DFT results

At the TASK level, SrAsH in P21/m shows a calculated lowest direct bandgap of 1.775 eV.

According to r2SCAN, AgCuNi2O4 in P-6m2 has a bulk modulus B of 168 GPa.

At the optB88-vdW level, WAlS4 in Cmmm, No. 65 ([100], [001] shear strain component = +5.4%) (remark: without LO-TO splitting) shows a highest-frequency Γ mode without LO–TO splitting of 457 1/cm.

At the r2SCAN level, LaPdZnGe2 in I-4m2, No. 119 (-1% biaxial strain parallel to (110)) shows a strain perpendicular to the (110) plane of 0.958 %.

According to r2SCAN, CdZn4S3Te2 in R3m, No. 160 has a wavenumber of the lowest-lying optical phonon at the Brillouin zone centre (negative if imaginary) of 28.53 1/cm.

At the HISS level, Sr2ZnO2Cl2 in I4/mmm shows a stiffness matrix element C13 of 30.96 GPa, a stiffness matrix element C33 of 66.65 GPa, a stiffness matrix element C44 of 30.51 GPa, a ν_VRH of 0.257, a longitudinal sound speed in the polycrystalline material of 4.970 km s⁻¹ and a transverse sound velocity v_t of the polycrystalline aggregate of 2.841 km s⁻¹.

At the optB88-vdW level, TiNbRu3Ag in Amm2 shows a ΔE_f of -0.17 eV per atom.

According to r2SCAN, PtRh3 in Cmmm, No. 65 (remark: without LO-TO splitting) has a highest-frequency Γ mode without LO–TO splitting of 236 1/cm.

According to LDA, In4BiSb2Se in I-42m, No. 121 has a ΔE_f of -0.10 eV per atom.

At the HSE06 level, AlB2-type ScB2 in P6/mmm (-0.8% biaxial strain in the (0001) plane) shows a D(E) averaged from about 0.2 eV below to about 0.2 eV above E_F of 0.223 states/eV per atom, an average Fermi velocity of 7.424 10⁵ m/s, a ΔE vs. the undeformed cell of 2.280 meV/atom and an average of the two in-plane principal stresses (tension taken as positive) of -4.669 GPa.

According to MACE-MPA-0 (machine-learned potential), MgLaYAl in F-43m, No. 216 has a wavenumber of the lowest-lying optical phonon at the Brillouin zone centre (negative if imaginary) of 120.2 1/cm.

At the HSE06 level, Mg2W3O8 in P6_3mc, No. 186 (remark: doubtful: the cells may differ in a second way, such as a distortion that only some of them made, so their differences needn't come from the stated change) shows a mean atomic volume of 11.5 Å^3/atom.

According to MS2, KLiSnS2 in C2/m, No. 12 (at 4 GPa) has a calculated band-gap energy of 2.13 eV.

At the r2SCAN level, Mg2Zn2Se3Te in R3m, No. 160 (remark: without LO-TO splitting) shows a highest-frequency Γ mode without LO–TO splitting of 317 1/cm.

According to PBEsol, MnFe2Al3 in P4/mmm has a total magnetic moment per atom of 0.53 μ_B/atom.

Experimentally, unstrained LiZnP (F-43m) has a volume of 16.08 Å³/atom (diffraction). According to PBEsol+D3, Nowotny–Juza lithium zinc phosphide (-1% biaxial strain parallel to (111)) has a mean atomic volume of 14.7 Å^3/atom.

According to PBEsol, CoAlO3 in R-3 (remark: without LO-TO splitting) has a highest-frequency Γ mode without LO–TO splitting of 719 1/cm.

According to rVV10, LaV2Si2C in P4/mmm (on the lattice of LaMo2Si2C) has a calculated band-gap energy of 0.00 eV.

At the r2SCAN level, LaAuSe2 in C2/m (-1% biaxial strain in the (001) plane) (remark: without LO-TO splitting) shows a highest-frequency Γ mode without LO–TO splitting of 233 1/cm.

According to PBEsol, Ag2SiS3 in P2_1/c, No. 14 has a calculated band-gap energy of 1.30 eV.

At the r2SCAN level, Sc4PSe3 in Pm-3m, No. 221 shows a mean atomic volume of 19.9 Å^3/atom.

According to HSE06+D3(BJ), WSeTe in C2/m, No. 12 has a calculated band-gap energy of 0.00 eV.

According to PBEsol+DMFT, FePt2Pd in P4/mmm, No. 123 (remark: not the ground state) has a calculated band-gap energy of 0.00 eV.

At the PBEsol+DMFT level, TiIrPt2 in P4/mmm, No. 123 shows a maximum PM-phase persistent d-shell moment of 0.024 μ_B, an instantaneous d-shell moment (maximum over sites) of 1.555 μ_B and a quasiparticle mass enhancement factor m*/m_b of 1.013.